Calculated properties

NiRu2Mo (#123), -0.8% strain applied along the [100] axis by SevenNet-l3i5 (machine-learned potential) -> volume 13.6 Å³ per atom
Zr3TaC2N2 (R-3m), +2% biaxial strain in the (0001) plane by DFT (r2SCAN) -> volume 12.4 Å³ per atom
GaCuSTe (#9) by PET-MAD-S 1.6 (machine-learned potential) -> volume 22.7 Å³ per atom
InAgSe2 (#84), +1% strain applied along the [100] axis by PET-MAD-S 1.6 (machine-learned potential) -> volume 33.5 Å³ per atom [lab value: unstrained InAgSe2 (I-42d): volume 27.27 Å³/atom (diffraction)]
NbZr8 (#139) by hybrid DFT (HSE06) -> volume 22.5 Å³ per atom
Zr5Sn4 (P63/mcm) by DFT-PBEsol -> volume 21.7 Å³ per atom
Ru6Ti2C (#225) by DFT (LDA) -> volume 12.8 Å³ per atom
Co7Cu (Imm2) by DFT-PBEsol -> volume 10.5 Å³ per atom
TiSiO4 (#47), (001) plane strained biaxially by -3% by PET-OMat-S (machine-learned potential) -> volume 9.0 Å³ per atom
Sn3GaPt2Ca2 (#8), at 0.5 GPa by HSE12s -> volume 21.7 Å³ per atom
In5Cu (#123), (100) plane strained biaxially by -3% by hybrid DFT (HSE06) -> volume 23.1 Å³ per atom
Al3In2As2Sb3 (Cm) by DFT-PBEsol -> volume 28.7 Å³ per atom